1. ThCr2Si2-type BaRh$_2$As$_2$, Pt$_{Rh}$ defect, x_Pt = 25%: r2SCAN lattice constant a 4.084 Å, mean distance from the doped site to its 4 nearest neighbours 2.502 Å, change in volume per atom 1.040 %
2. Hf$_2$GeSiO$_8$ (I$\bar{4}$, no. 82), Nb$_{Hf}$ defect (site 2 of 2), 1 out of 4: mBJ net spin moment of the cell 1 μB, largest spin moment on one atom 0.861 μB
3. barium zirconate (I4/mcm, no. 140), La$_{Zr}$ defect, 1 out of 6: r2SCAN net spin moment of the cell 1 μB, largest spin moment on one atom 0.219 μB
4. ZrSiC$_2$ (P3m1, no. 156), (11$\bar{2}$0) slab, film 6.6 angstroms in thickness: LDA (remark: doubtful: it includes the strain energy of another functional's geometry) surface energy 1.56 J/m²
5. Zn7Hg2S3Te6 (Cm): r2SCAN mean electron mass 0.11 electron masses
6. LiCdPtSn (F-43m), (110) surface, 9.2 Å film: PET-OMAD-S (machine-learned potential) surface energy 0.79 J/m²
7. Ga$_3$AlP$_3$As (R3m, no. 160), (11$\bar{2}$0) slab, film 7.8 angstroms in thickness: PBE electron affinity 4.08 eV
8. β-cobalt, (110) slab, film 6.1 angstroms in thickness: LDA net moment 1.70 μB per atom
9. Li$_4$Cl$_3$Br (Cmmm, no. 65), S$_{Cl}$ defect (site 2 of 2), 1 out of 12: PET-OMat-S+D3(BJ) (machine-learned potential) substitution energy 2.89 eV
10. Nb$_5$Te$_2$S$_2$ (C2/m, no. 12): optB88-vdW (remark: doubtful: it includes the strain energy of another functional's geometry) energy of formation -0.62 eV per atom
11. NaAlTe$_2$ (Amm2, no. 38), Al$_{Na}$ (q = 0) defect, 36-atom supercell: LDA density of states within about 0.4 eV of the Fermi level 0.293 states/eV per atom
12. IrPd$_2$NiGe$_2$ (P$\bar{4}$m2, no. 115), (001) slab, film 12.7 angstroms in thickness: optB88-vdW density of states within about 0.2 eV of the Fermi level 0.460 states/eV per atom
13. MgZn$_5$O$_6$ (R3, no. 146), Va$_{Zn}$ (q = 0) defect (site 1 of 3), 24-atom supercell: PBE net spin moment of the cell 1.922 μB, largest spin moment on one atom 0.340 μB
14. Cd$_4$Se$_3$S (P$\bar{4}$3m, no. 215), Va$_{Cd}$ (q = 0) defect, 32-atom supercell: PBEsol+D3 (remark: doubtful: the moment doesn't fit the electron count, so bands are partly filled on this k-mesh) theoretical widest gap near the Fermi level 0.842 eV, theoretical gap between filled and empty levels 0.000 eV
15. orthorhombic zinc germanium nitride (Pna2$_1$, no. 33), (100) slab, film 8.2 angstroms in thickness: PBE electron affinity 4.35 eV
16. Ta$_4$BC (P4/mcc, no. 124), Mo$_{Ta}$ defect, 1 out of 16: r2SCAN+SOC (remark: doubtful: the cells may differ in a second way, such as a distortion that only some of them made, so their differences needn't come from the stated change) density of states within about 0.4 eV of the Fermi level 0.410 states/eV per atom
17. scandium oxide (R$\bar{3}$c, no. 167): LDA shear modulus (Hill average) 88.06 GPa, Young's modulus (Hill average) 230.4 GPa, elastic constant C11 349.3 GPa, elastic constant C12 177.3 GPa, elastic constant C13 130.8 GPa, elastic constant C33 261.6 GPa [experiment: Sc2O3 (Ia-3): shear modulus 90.5 GPa (on a polycrystal), Young's modulus 229 GPa (powder, sonic resonance)]
18. GeSi2C2Sn (Cm), Ga substituting for Si, 1 in 10: PBEsol lattice constant a 5.917 Å, lattice constant b 11.26 Å, lattice constant c 3.139 Å, mean distance from the doped site to its 3 nearest neighbours 2.005 Å, change in volume per atom 0.460 %
19. NiAs-type PtSn (P6$_3$/mmc, no. 194), (10$\bar{1}$0) slab, film 10.7 angstroms in thickness: r2SCAN mean distance to the nearest neighbour 2.710 Å, distance between the film's outermost nuclei 9.328 Å, shortest distance between two atoms 2.688 Å
20. NbSF$_2$ (P4/mmm, no. 123), Ta$_{Nb}$ defect, x_Ta = 12.5%: PBEsol density of states within about 0.4 eV of the Fermi level 0.452 states/eV per atom
21. InGaNAs (P3m1, no. 156), (11$\bar{2}$0) slab, film 7.6 angstroms in thickness: PBE theoretical band gap 0.53 eV
22. GaSc$_2$InO$_6$ (R3, no. 146): PBEsol (remark: doubtful) hole mass (harmonic mean over directions) 2.224 m_e
23. zinc-blende magnesium selenide, (110) slab, film 12.6 angstroms in thickness: HSE06@PBE theoretical band gap 3.69 eV [experiment: bulk MgSe (zinc blende, F-43m): band gap 4.05 eV (300 K)]
24. ZrTaMo (Cmmm, no. 65), (010) slab, film 13.9 angstroms in thickness: RPBE density of states within about 0.2 eV of the Fermi level 1.310 states/eV per atom